formula; symmetry; system; functional; remark; result; measured
Ba1 N2 Zr1; P4/nmm; -; HSE06 hybrid DFT; -; theoretical E_g (direct) 2.106 eV; smallest direct gap 1.99 eV (298 K, diffuse reflectance)
orthorhombic Ti₃Sn; -; -; PET-OMat-S (machine-learned potential); -; volume 18.0 Å3/atom; -
ordered In₀.₂Al₀.₈Sb; Imm2; +3% biaxial strain in the (001) plane; DFT (PBEsol); doubtful; ε(0) 15.1; -
LaZrPt2Ge2; P-3m1; -; SevenNet-l3i5 (machine-learned potential); -; "Hill-averaged shear modulus G_H 30.72 GPa; VRH-averaged elastic modulus E 84.64 GPa; elastic stiffness constant C11 196.4 GPa; elastic stiffness constant C12 124.3 GPa; elastic stiffness constant C13 86.85 GPa; elastic stiffness constant C33 116.6 GPa"; -
Ga2 Rh2 Y1; Fmmm; -; r2SCAN meta-GGA; -; DOS within ~0.4 eV of E_F 0.448 states/eV per atom; -
Br5 N2 P1; P1; -; rVV10; -; "ρ_calc 3.179 g/cm3; mean nearest-neighbour distance 2.038 Å; unit cell dimension a 5.770 Å; length of lattice vector b 5.921 Å; c lattice constant 7.514 Å; avg. 1NN shell distance (Br site) 2.374 Å"; -
Zr2Al3; P4/m; -; EAM (force field); -; volume 20.1 Å3/atom; -
Ca2 I1 Sb1; R3̄m; on the lattice of Pb2SbI; HSE06 hybrid DFT; -; theoretical E_g (direct) 2.128 eV; -
Mg3Pd4In2; P-3m1; on the lattice of Mg3Pd4Al2; DFT (PBEsol); -; intrinsic resistivity at 300 K 8.4 μΩ·cm; -
Be1 Cu2 Sn1 Te4; I4̄2m; -; r2SCAN meta-GGA; -; DOS within ~0.2 eV of E_F 0.085 states/eV per atom; -
Al1 Co1 Ge1; P4/nmm; -1% biaxial strain in the (110) plane; HSE06 hybrid DFT; without LO-TO splitting; top zone-centre optical mode 386 cm-1; -
Cd1 K1 P1; P6̄m2; -; DFT (PBEsol); -; bulk modulus B 33 GPa; -
SO₂ (sulfur dioxide); P2₁2₁2₁; at 2 GPa; r²SCAN+D3(BJ); -; lowest Γ-point phonon frequency excluding acoustic modes (imaginary reported as negative) 72.79 cm-1; -
skippenite (Bi₂Se₂Te); R3̄m; +3.6% shear strain between [1-100] and [11-20]; GFN1-xTB (tight binding); -; "strain-induced change in total energy 2.060 meV per atom; σ_shear 0.681 GPa"; -
La2 Ni1 O2; I4/mmm; on the lattice of La2NiN2; HSE12; -; theoretical energy gap 0.00 eV; -
BaAgIn6; P4/mmm; -; DFT (PBEsol); -; E_f -0.27 eV atom⁻¹; -
Al1 Ca3 N3; P4/mmm; +1% uniaxial strain along [001]; r2SCAN meta-GGA; -; lowest Γ-point phonon frequency excluding acoustic modes (imaginary reported as negative) 119.9 cm-1; -
Ir1 Ni1 Si1; P4₂/mmc; -; DFT-LDA; without LO-TO splitting; top zone-centre optical mode 465 cm-1; -
Fe3 Ga1; Immm; +1% uniaxial strain along [010]; DFT (PBEsol); without LO-TO splitting; top zone-centre optical mode 302 cm-1; -
ordered Mg₀.₅Cd₀.₅O; R3̄m; +2.4% biaxial strain in the (0001) plane; HSE06 hybrid DFT; -; theoretical E_g (direct) 3.260 eV; -
Li2 O4 P1 Tl1; I4̄2m; -; HSE06 hybrid DFT; -; "ρ_calc 5.144 g/cm3; mean nearest-neighbour distance 1.839 Å; unit cell dimension a 5.271 Å; c lattice constant 7.279 Å; average Li-site bond length (4 nearest neighbors) 2.159 Å"; -
Ag4 Br1 I1 O1; I4mm; -; SevenNet-l3i5 (machine-learned potential); -; E_f -0.17 eV atom⁻¹; -
Al2 S1 Se2; Cm; -; HSE06+D3(BJ); -; volume 20.7 Å3/atom; -
Cl4 Cu1 Li3; R3m; -; DFT-LDA; -; bulk modulus B 39 GPa; -
Ag1 Cu2 W1; P4/mmm; -; AM05; -; "DOS within ~0.2 eV of E_F 0.544 states/eV per atom; average band velocity magnitude at E_F 4.951 10⁵ m/s"; -
SnGe3C2; P3m1; at 7.5 GPa; r2SCAN meta-GGA; -; "unit cell dimension a 3.525 Å; c lattice constant 8.881 Å; ρ_calc 6.265 g/cm3; mean nearest-neighbour distance 2.014 Å; distance from germanium to the closest atom in its first coordination shell 1.942 Å; largest Ge–ligand distance in the first coordination shell 2.117 Å"; -
S1 Te2 Ti1; P2₁/m; -; mBEEF; -; DOS within ~0.2 eV of E_F 0.247 states/eV per atom; -
Cr1 Sn2; I4/mmm; -; DFT-LDA; -; E_f 0.45 eV atom⁻¹; -
Ge1 Mg2 N4 Sn1; Pc; -; r2SCAN meta-GGA; -; "ρ_calc 4.798 g/cm3; mean nearest-neighbour distance 1.940 Å; unit cell dimension a 5.328 Å; length of lattice vector b 5.713 Å; c lattice constant 8.576 Å; cell angle beta (conventional cell) 128.3 °"; -
Ba1 O2 Y2; I4/mmm; -; DFT (PBEsol); -; "bulk resistivity × MFP, basal plane 30.56 10⁻¹⁶ Ω m²; c-axis resistivity–mean free path product 61.24 10⁻¹⁶ Ω m²; Poisson's ratio ν_H in the Hill approximation 0.275"; -
Heusler MnCo₂Sn; -; +1.5% biaxial strain in the (001) plane; DFT (PBEsol); without LO-TO splitting; top zone-centre optical mode 244 cm-1; -
powellite (calcium molybdate); -; -0.5% biaxial strain in the (110) plane; DFT (PBEsol); without LO-TO splitting; top zone-centre optical mode 880 cm-1; unstrained CaMoO4 (I41/a): highest zone-centre phonon 877 cm⁻¹ (Raman spectroscopy)